formula	symmetry	system	method	remark	result	experimental value
TlRuF$_6$	R$\bar{3}$, rhombohedral	-	r²SCAN+rVV10	-	volume 14.7 Å³/atom	-
RbMgSeBr	Pca2$_1$, orthorhombic	-	r2SCAN meta-GGA	-	density 3.19 g/cm³; energy above competing phases 66 meV/atom; cohesive energy 3.24 eV/atom	-
ScAuSi	F$\bar{4}$3m, cubic	-	r2SCAN meta-GGA	-	calculated least direct gap 1.67 eV	-
Ho$_3$Mg$_3$CuAu$_2$	P$\bar{6}$2m, hexagonal	-	r2SCAN meta-GGA	-	volume 21.7 Å³/atom	-
V$_3$BrCl$_5$	Cm, monoclinic	-	r2SCAN meta-GGA	-	lead of parallel spins over the best other order -13 meV per magnetic atom	-
La$_2$Ni$_2$Br	P$\bar{6}$m2, hexagonal	-	DFT (PBE)	-	density 6.31 g/cm³; energy above competing phases -44 meV/atom; cohesive energy 4.71 eV/atom; states at Fermi level 0.96 per eV per atom	-
ordered TlSe$_{0.5}$S$_{0.5}$	Fmmm, orthorhombic	-	r²SCAN+rVV10	-	calculated band gap 0.30 eV	-
YCo$_2$Ni$_3$P$_3$	Cmcm, orthorhombic	-	r2SCAN meta-GGA	-	magnetic moment 0.17 μB/atom	-
LuCuTe2	P3m1	-	vdW-DF-cx	-	volume 26.7 Å³/atom	-
ScOs2O6	P21/m	-	r2SCAN meta-GGA	the magnetic order is undecided	largest atomic moment 0.11 μB; magnetisation 0.06 T; size of the spin polarisation at Fermi level 38 %; lead of parallel spins over the best other order 2 meV per magnetic atom	-
Cs2MnV2O6Cl2	Cmm2	-	r²SCAN+U	-	calculated least direct gap 2.28 eV	-
Sr$_2$BiFeO$_6$	I4/m, tetragonal	-	r²SCAN+U	-	density 6.73 g/cm³; energy above competing phases 6 meV/atom	-
B2 TiOs	-	-	r2SCAN meta-GGA	-	volume 14.6 Å³/atom	volume = 14.61 Å³/atom (diffraction)
RbIrTaO6	Imm2	-	r²SCAN+rVV10	-	magnetic moment 0.00 μB/atom	-
orthorhombic perovskite SrZrO$_3$	Pnma, orthorhombic	-	DFT (PBE)	-	formation energy -3.29 eV/atom	formation enthalpy = -1767.3 kJ/mol (298 K)
Cs$_2$NiF$_5$	P4/mmm, tetragonal	-	r²SCAN+U	-	lowest optical vibration at Γ 59 cm⁻¹; highest vibration at Γ, without the longitudinal shift 581 cm⁻¹	-
KCu$_6$As$_3$	Cm, monoclinic	-	r2SCAN meta-GGA	-	density 5.70 g/cm³; cohesive energy 3.43 eV/atom; states at Fermi level 0.29 per eV per atom	-
AlB2-type VB2	P6/mmm	no spin	r2SCAN meta-GGA	-	formation energy -0.77 eV/atom	VB2 (P6/mmm): formation enthalpy = -48.7 kcal/mol (298 K)
BaFe$_4$O$_7$	Pm, monoclinic	-	r²SCAN+U	-	magnetic moment 0.00 μB/atom	-
LiBeN	P2$_1$/c, monoclinic	-	HSE06 hybrid DFT	-	calculated band gap 3.90 eV	-
Mn$_2$FeCl$_6$	Pbcn, orthorhombic	-	r²SCAN+U	-	largest atomic moment 4.48 μB; magnetisation 0.00 T; lead of parallel spins over the best other order -31 meV per magnetic atom	-
La3Re2N7	I4/mmm	-	r2SCAN meta-GGA	-	formation energy -1.08 eV/atom	-
Rb$_7$Pd$_4$O$_8$	C2/m, monoclinic	-	r2SCAN meta-GGA	-	density 5.23 g/cm³; energy above competing phases 58 meV/atom; cohesive energy 3.40 eV/atom; states at Fermi level 0.32 per eV per atom	-
Li$_4$SiTe$_4$	I$\bar{4}$2m, tetragonal	-	r2SCAN meta-GGA	-	volume 28.8 Å³/atom	-
ordered NaI$_{0.25}$Cl$_{0.75}$	P6$_3$/mmc, hexagonal	-	DFT (PBE)	-	bulk modulus 16 GPa	-
Ac$_2$NiCrO$_6$	C2/m, monoclinic	-	r²SCAN+U	-	volume 12.3 Å³/atom	-
Mn2Fe(CN)6	P-31m	-	r2SCAN meta-GGA	-	magnetic moment 0.00 μB/atom	-
K2FeTcO6	Fm-3m	-	r²SCAN+U	-	magnetic moment 0.00 μB/atom	-
AlH$_3$AsO$_3$(OH)$_3$	R3, rhombohedral	-	r²SCAN+rVV10	-	density 3.15 g/cm³; energy above competing phases 137 meV/atom; cohesive energy 4.11 eV/atom	-
SrI2	Pnma	-	diffusion Monte Carlo on cohesion (with LDA's fixed nodes)	-	cohesive energy by diffusion Monte Carlo 3.45 eV per atom	SrI2 (Pbca): cohesive energy = 234.3 kcal/mol (298 K)
Ba$_3$CoO$_4$	P2$_1$/m, monoclinic	-	r²SCAN+U	-	largest atomic moment 2.32 μB; magnetisation 0.23 T; lead of parallel spins over the best other order 1 meV per magnetic atom	-
AuP	I41/acd	-	r2SCAN meta-GGA	-	volume 25.1 Å³/atom	-